Calculated properties

Crystal & Space group & System & experimental value & Method & Volume [A^3/atom] \\
\hline
CuPt-ordered InSb0.5As0.5 & - & - & - & r2SCAN+rVV10 & 31.4 \\
Ca3K2Ge8 & C2/m & - & - & r²SCAN & 51.4 \\
AcCuS2 & P21/c & - & - & r²SCAN & 22.9 \\
rutile TiO2 & P42/mnm & no spin & TiO2 (P42/mnm): volume 10.41 Å³/atom (diffraction) & PBE & 10.7 \\
Fe4Sr4O11 & I4/mmm & - & Fe4Sr4O11 (Cmmm): volume 12.17 Å³/atom (diffraction) & r2SCAN+U & 12.3 \\
ScCo4B4 & P42/nmc & - & - & PBE & 9.3 \\
WMnZn2O6 & R3 & - & - & r2SCAN+U & 11.0 \\
TcPbO3 & Imma & - & - & PBEsol & 12.3 \\
ReCs2I6 & Fm-3m & - & - & r²SCAN & 43.8 \\
Ti2WB6 & P6/mmm & - & - & PBE & 8.6 \\
CoCsCl3 & P63/mmc & - & volume 27.09 Å³/atom (diffraction) & r2SCAN+U & 27.6 \\
GaEuBS4 & Ama2 & - & - & r²SCAN & 21.0 \\
GaAgI4 & P-42c & - & - & r2SCAN+rVV10 & 37.9 \\
CuSbF7 & Imma & - & - & r²SCAN & 15.7 \\
InBiBa2Se5 & Cmc21 & - & volume 30.29 Å³/atom (293 K, diffraction) & r²SCAN & 31.1 \\
Ti4GeC3 MAX phase & - & - & - & r²SCAN & 11.7 \\
K3Fe2Cl9 & C2 & - & - & r2SCAN+U & 25.9 \\
Ag2TcI6 & P-31m & - & - & r2SCAN+rVV10 & 32.1 \\
In4Ca & I4/mmm & - & - & r²SCAN & 28.3 \\
Si4H11Cl3 & P1 & - & - & r2SCAN+D4 & 15.8 \\
BeTiScSi2 & P4/mbm & - & - & r²SCAN & 15.0 \\
CaIr4CdB4 & F222 & - & - & r²SCAN & 14.3 \\
KB5C & Ima2 & - & - & PBE & 10.1 \\
CaCuO5P & C2/c & - & - & r²SCAN & 11.3 \\
Fe2BaO4 & Ima2 & - & Fe2BaO4 (Cmc21): volume 15.40 Å³/atom (diffraction) & r2SCAN+U & 15.7 \\
Hg3Tb & Pm-3m & - & - & r²SCAN & 23.9 \\
ZnIn2S4 & Cmc21 & - & ZnIn2S4 (R3m): volume 22.65 Å³/atom (diffraction) & PBE & 23.6 \\
KNaCr2S4 & Imma & - & - & PBE & 19.1 \\
MnNaCs2O4 & P21/m & - & - & r2SCAN+U & 19.1 \\
CaScNi3Si4 & Amm2 & - & - & r²SCAN & 14.9 \\
SnZnNiCa6 & Immm & - & - & r²SCAN & 29.4 \\
ReCu3Ba4O12 & R-3m & - & - & r²SCAN & 13.4 \\